How well do first-principles methods describe Sr3CrN4 (Pbca)?

Volume. Calculations give 17.06 Å³/atom with r²SCAN. Measurements give 17.02 Å³/atom (293 K, diffraction).